{"compound": "BiSb3O4F12", "space_group": "P1", "method": "HSE06+D3", "calculated bandgap [eV]": 3.50}
{"compound": "LiAcTe2", "space_group": "R-3m", "method": "HSE06", "calculated bandgap [eV]": 1.86}
{"compound": "anatase-type tin(IV) oxide", "measured": "SnO2 (phase not stated): band gap = 3.5 eV (approximate value, undoped n-type)", "method": "HSE06", "calculated bandgap [eV]": 3.39}
{"compound": "monoclinic dimercury sulfate (Hg2SO4)", "space_group": "P2/c", "method": "HSE06+D3", "calculated bandgap [eV]": 3.35}
{"compound": "trigonal Ge3 In2 O18 Te3", "space_group": "P321", "method": "HSE06", "calculated bandgap [eV]": 3.63}
{"compound": "triclinic Al1 Mo1 O8 Re1", "space_group": "P-1", "method": "r²SCAN", "calculated bandgap [eV]": 3.40}
{"compound": "NaSbTeO6", "space_group": "Imma", "method": "r²SCAN", "calculated bandgap [eV]": 1.81}
{"compound": "rhombohedral Al1 B2 O6 Sc1", "space_group": "R-3", "method": "GW (G0W0@r2SCAN)", "calculated bandgap [eV]": 7.96}
{"compound": "monoclinic K1 Lu1 O4 Sn1", "space_group": "P21/c", "method": "HSE06", "calculated bandgap [eV]": 4.07}
{"compound": "orthorhombic Cl1 I2 Rb1 Sn1", "space_group": "Pnma", "method": "DD-r2SCANH with spin-orbit coupling", "calculated bandgap [eV]": 1.76}
{"compound": "hexagonal Au3 La2 Si3 Sr1", "space_group": "P-6m2", "method": "PBE", "calculated bandgap [eV]": 0.00}
{"compound": "tetragonal beryllium chromate (BeCrO4)", "space_group": "I-4", "method": "HSE06", "calculated bandgap [eV]": 4.09}
{"compound": "cubic Ge1 Tc2 W1", "space_group": "Fm-3m", "method": "r2SCAN+rVV10", "calculated bandgap [eV]": 0.00}
{"compound": "orthorhombic lead hafnium oxide (PbHfO3)", "space_group": "Pbam", "measured": "band gap = 3.4 eV (perovskite, optical measurement)", "method": "HSE06", "calculated bandgap [eV]": 3.82}
{"compound": "CaV2O6", "space_group": "C2/m", "method": "evGW0", "calculated bandgap [eV]": 5.70}
{"compound": "AgZn2AlSe4", "space_group": "I-42m", "method": "HSE06", "calculated bandgap [eV]": 2.26}
{"compound": "orthorhombic Ag1 Nb1 O7 Se2", "space_group": "Cmcm", "measured": "band gap = 3.12 eV (powder, 295 K, diffuse reflectance)", "method": "HSE06+D3", "calculated bandgap [eV]": 3.09}
{"compound": "antifluorite dipotassium hexachloropalladate", "method": "HSE06", "calculated bandgap [eV]": 2.21}
{"compound": "cubic Hg4 Pt1", "space_group": "Im-3m", "method": "PBE", "calculated bandgap [eV]": 0.00}
{"compound": "KSc2F7", "space_group": "C2/m", "method": "GW (G0W0@r2SCAN)", "calculated bandgap [eV]": 11.02}
{"compound": "monoclinic Cl1 Nd2 O2 P1", "space_group": "P21/m", "method": "HSE06", "remark": "4f levels left out", "calculated bandgap [eV]": 0.21}
{"compound": "tetragonal scandium oxide bromide (ScOBr)", "space_group": "P4/nmm", "method": "HSE06+D3", "calculated bandgap [eV]": 3.56}
{"compound": "hexagonal As1 Ga1 O1 Sr1", "space_group": "P63mc", "method": "HSE06", "calculated bandgap [eV]": 2.16}
{"compound": "tetragonal Re1 Si1 Th1", "space_group": "P4/nmm", "method": "PBE", "calculated bandgap [eV]": 0.00}